formula & symmetry & system & theory & remark & result & measured \\
\hline
tetragonal ordered Mg3Ga0.5Al0.5 & P4/mmm, no. 123 & - & r2SCAN meta-GGA & - & mean atomic volume 20 Å³/atom & - \\
cubic Cs2RuF6 & Fm-3m, no. 225 & - & r2SCAN meta-GGA & - & calculated band gap E_g 0.0 eV & - \\
Pd3In & Pm-3m & +2.4% biaxial strain in the (110) plane & SCAN+rVV10 & - & calculated band gap E_g 0.0 eV & - \\
monoclinic Cu4Ni2SiGeO10 & Cm, no. 8 & +0.75% uniaxial strain along [001] & PBEsol+DMFT & - & highest long-lived on-site d-electron moment in the paramagnetic (PM) phase 1.886 μ_B; largest instantaneous d-shell moment m_inst 1.916 μ_B & - \\
monoclinic Cd2HgZnS4 & Pm, no. 6 & - & DFT-LDA & - & mean atomic volume 23 Å³/atom & - \\
rock-salt CdS & Fm-3m & - & PET-MAD-S 1.6 (machine-learned potential) & - & mean atomic volume 20 Å³/atom & CdS (F-43m): volume = 24.81 Å³/atom (diffraction) \\
orthorhombic MoRu2Al6 & Fmmm, no. 69 & -1% biaxial strain in the (001) plane & r2SCAN meta-GGA & - & electronic density of states near the Fermi level (within about 0.2 eV) 0.643 states/eV per atom; total energy per atom referenced to zero strain 2.886 meV per atom; mean in-plane normal stress in the tension-positive convention -3.218 GPa & - \\
monoclinic GeSi5 & P2/c, no. 13 & +3% biaxial strain in the (001) plane & MACE-MPA-0 (machine-learned potential) & - & total energy per atom referenced to zero strain 14.32 meV per atom; mean in-plane normal stress in the tension-positive convention 3.651 GPa & - \\
tetragonal GdCo2Ge2 & I4/mmm, no. 139 & on the lattice of NpCo2Ge2 & PBEsol+U & - & magnetic moment 1.4 Bohr magnetons per atom & - \\
tetragonal Cu2CdS4 & I41/a, no. 88 & - & vdW-DF-cx & - & mean atomic volume 18 Å³/atom & - \\
monoclinic SrCaSCl2 & P2/m, no. 10 & - & DFT-LDA & - & calculated direct band gap 3.453 eV & - \\
guanajuatite (Bi2Se3) & - & +1.5% biaxial strain in the (001) plane, other dimensions held & MACE-MPA-0 (machine-learned potential) & - & total energy per atom referenced to zero strain 2.361 meV per atom; mean in-plane normal stress in the tension-positive convention 0.797 GPa & - \\
rhombohedral Ta3Ti3Ir2 & R32, no. 155 & - & MACE-MPA-0 (machine-learned potential) & without LO-TO splitting & ω_max(Γ) 267 1/cm & - \\
orthorhombic SnO & Pca21, no. 29 & - & r2SCAN+rVV10 & - & m_h* (harmonic average over directions) 0.842 m₀; median optical transition energy E_med 4.513 eV & - \\
monoclinic Ta8Nb3 & C2/m, no. 12 & -2% biaxial strain in the (001) plane & r2SCAN meta-GGA & - & largest Nb–ligand distance in the first coordination shell 2.913 Å; strain along the (001) plane normal 2.354 % & - \\
trigonal HfAlNbN3 & P3m1, no. 156 & - & PBEsol+DMFT & - & highest long-lived on-site d-electron moment in the paramagnetic (PM) phase 0.114 μ_B; largest instantaneous d-shell moment m_inst 1.609 μ_B; quasiparticle mass enhancement 1.095 & - \\
trigonal Pd2PTe3 & P-3m1, no. 164 & on the lattice of Pd2AsTe3 & rVV10 & - & electronic density of states near the Fermi level (within about 0.4 eV) 0.417 states/eV per atom & - \\
La2Zr2O7 & C2/m & - & GGA-PBEsol & doubtful & m_h* (harmonic average over directions) 1.610 m₀ & - \\
orthorhombic Ni5Ag3 & Cmmm, no. 65 & on the lattice of Ni5Cu3 & HSE12s & - & calculated band gap E_g 0.0 eV & - \\
hexagonal Zr4NiGaN2 & P-6m2, no. 187 & +0.75% biaxial strain in the (0001) plane & GGA-PBEsol & - & mean atomic volume 15 Å³/atom & - \\
monoclinic Pb2Ta2O7 & C2/m, no. 12 & - & MACE-MPA-0 (machine-learned potential) & doubtful: it relaxed to a cell whose proportions differ from the given one's by over 8%; without LO-TO splitting & ω_max(Γ) 807 1/cm & - \\
tetragonal Fe6GaCd & P4/mmm, no. 123 & on the lattice of Fe6GaIn & HSE06 hybrid DFT & doubtful: it relaxed to a cell whose proportions differ from the given one's by over 8% & electronic density of states near the Fermi level (within about 0.2 eV) 0.369 states/eV per atom; electron spin polarization in an energy window around E_F -32.85 %; shear modulus (VRH average) 39.80 GPa; Hill-averaged Young's modulus 106.6 GPa; C11 163.2 GPa; C12 71.40 GPa & - \\
triclinic Al3B3N3P2As & P1, no. 1 & - & HSE06 hybrid DFT & - & calculated band gap E_g 0.7 eV & - \\
monoclinic Ti3Co3NiPtAl2 & Cm, no. 8 & - & r2SCAN meta-GGA & - & mean atomic volume 13 Å³/atom & - \\
rhombohedral Pt2Se3 & R-3m, no. 166 & -3% biaxial strain in the (0001) plane & r2SCAN+D3(BJ) & - & strain along the (0001) plane normal 4.994 % & - \\
trigonal WMo5N3 & P3m1, no. 156 & - & GGA-PBEsol & - & frequency of the lowest Γ-point optical mode (negative values denote imaginary frequencies) 55.01 1/cm & - \\
trigonal Ga2Al4N5As & P3m1, no. 156 & - & r2SCAN meta-GGA & - & electronic density of states near the Fermi level (within about 0.4 eV) 0.151 states/eV per atom & - \\
trigonal Pd3SnSSe4 & P3m1, no. 156 & - & PET-MAD-S 1.6 (machine-learned potential) & doubtful: it includes the strain energy of another functional's geometry & heat of formation -0.3 eV per atom & - \\
tetragonal Sr2Pt3LiAs4 & P-4m2, no. 115 & - & r2SCAN+SOC & - & electronic density of states near the Fermi level (within about 0.2 eV) 0.374 states/eV per atom & - \\
Sr2GeF8 & C2/m & - & M08-HX & - & calculated direct band gap 10.86 eV & - \\
rhombohedral Hf6NO & R-3, no. 148 & - & GGA-PBEsol & - & crystal density 13.55 g/cm³; mean nearest-neighbour (NN) spacing 2.211 Å; cell length a 5.515 Å; unit-cell edge length c 15.36 Å; ⟨d_NN⟩ (Hf site, 2-fold coordination) 2.223 Å & - \\
rhombohedral ordered In0.6Ga0.4P & R-3m, no. 166 & - & vdW-DF-cx & doubtful: it includes the strain energy of another functional's geometry & heat of formation 0.0 eV per atom & - \\